Computed values

compound	symmetry	system	theory	remark	result	experiment
C2H8FNOGe	P-1	at 4.5 GPa	rVV10	-	average volume per atom 8 Å³ per atom	-
MgVI4	C2/m	spins 120° spiral	LDA+U	-	net magnetization 0.0 μ_B/atom	-
C4H7BrINTe2	Cc	-	DFT (r2SCAN)	-	harmonic average of the effective mass of holes over crystal directions 2.167 mₑ	-
InAlPAs	Pmm2	-	TPSSh	-	calculated lowest direct band-gap energy E_dir 1.784 eV	-
RuCu3Al8	C222	-	DFT-PBEsol	-	average volume per atom 15 Å³ per atom	-
La3RuGa	Fmmm	+4.5% shear strain between [001] and [100]	DFT-PBEsol	-	DOS within ~0.2 eV of EF 0.751 states/eV per atom; E_strain 2.315 meV atom⁻¹; σ_shear 0.651 GPa	-
Fe6IrSi	R-3m	on the lattice of Fe6IrGa	DFT-PBEsol	-	compression modulus 188 GPa	-
karrooite (magnesium dititanate)	Cmcm	-	DFT (r2SCAN)	-	cell parameter a 3.738 Å; b 9.728 Å; c 10.00 Å; volumetric mass density 3.652 g/cm3; average nearest-neighbor distance 1.891 Å; shortest O–neighbor distance in the first coordination shell 1.811 Å	a = 3.745, b = 9.728, c = 9.99 Å (diffraction, on the paper's own axes), density 3.66 g/cm³ (theoretical full density)
Sr2MgAl7	P-4m2	-	DFT (LDA)	doubtful: it includes the strain energy of another functional's geometry	ΔHf -0.2 eV atom⁻¹	-
WIr2Co	Ama2	-	DFT (r2SCAN)	-	volumetric mass density 19.03 g/cm3; average nearest-neighbor distance 2.623 Å; cell parameter a 4.329 Å; b 9.394 Å; c 5.383 Å; minimum W–neighbor distance d_min 2.605 Å	-
Ca2PbO4 (calcium plumbate)	I4/mmm	on the lattice of Ca2ZrO4	DFT-PBEsol	-	harmonic average of the effective mass of holes over crystal directions 0.573 mₑ	-
SnZn4Se5	I-4m2	-	TASK	-	calculated band gap 1.6 eV	-
KAu2As	Cmcm	-	PET-MAD-S 1.6+D3(BJ) (machine-learned potential)	-	average volume per atom 28 Å³ per atom	-
VNb3Mo3Al	R3	-	MACE-MPA-0 (machine-learned potential)	-	arithmetic mean of the Voigt and Reuss shear moduli 68.84 GPa; VRH Young's modulus 183.9 GPa; elastic stiffness c11 273.6 GPa; elastic stiffness c12 138.8 GPa; elastic stiffness c13 152.3 GPa; elastic stiffness c33 247.1 GPa	-
Al8P3Sb5	P3m1	-	PET-OMAD-S (machine-learned potential)	-	lowest zone-center optical phonon frequency (negative if imaginary) 28.46 cm⁻¹	-
HgSb2SeSCl2	Cm	+1% biaxial strain in the (100) plane	DFT (r2SCAN)	-	E_strain 0.450 meV atom⁻¹; ⟨σ∥⟩ (tension positive) 0.301 GPa	-
Ni3Cu2Co2	C2/m	-	PBEsol+SOC	-	DOS within ~0.2 eV of EF 1.045 states/eV per atom; maximum atom-resolved spin moment 1.624 μB; maximum absolute site-resolved orbital moment m_orb 0.073 μB	-
TaNiPt	C2/m	at 3 GPa	MS2	doubtful: the average over energy may be far from the value at the Fermi level itself, and can even change the other way	DOS within ~0.4 eV of EF 0.461 states/eV per atom	-
Pb2FeTaO6 (lead iron tantalate)	P4/mmm	-1.2% biaxial strain in the (110) plane	OFR2	not the ground state	DOS within ~0.2 eV of EF 0.266 states/eV per atom; spin polarization P close to the Fermi level -49.33 %; maximum atom-resolved spin moment 3.546 μB	unstrained Pb2FeTaO6 (alloy, R3m): ordered moment 3.08 μB (for Fe, 10 K, neutron powder diffraction)
Zr2Hf2S7Se	Cm	at 2 GPa	PET-OMat-S+D3(BJ) (machine-learned potential)	-	average volume per atom 22 Å³ per atom	-
Nb2CoSb	P21/m	-	PET-OMat-S (machine-learned potential)	-	arithmetic mean of the Voigt and Reuss shear moduli 64.74 GPa; VRH Young's modulus 170.3 GPa; Poisson's ratio from the Hill-averaged bulk and shear moduli 0.315; longitudinal acoustic velocity (polycrystalline average) 5.281 km/s; aggregate shear-wave velocity VS 2.744 km/s; θD^el 350.8 K	-
α-bismuth oxide	P21/c	+1% uniaxial strain along [100]	SevenNet-l3i5 (machine-learned potential)	-	average volume per atom 17 Å³ per atom	unstrained Bi2O3 (P21/c): volume 16.51 Å³/atom (diffraction)
MgNi5Sn	P4/mmm	on the lattice of MgPd5Sn	DFT-PBEsol	-	elastic stiffness c13 33.66 GPa; elastic stiffness c33 68.29 GPa; elastic stiffness c44 32.08 GPa; maximum atom-resolved spin moment 0.373 μB; Poisson's ratio from the Hill-averaged bulk and shear moduli 0.246; longitudinal acoustic velocity (polycrystalline average) 3.313 km/s	-
B6NP5	Pmm2	-	WC	-	electron band mass 0.41 mₑ	-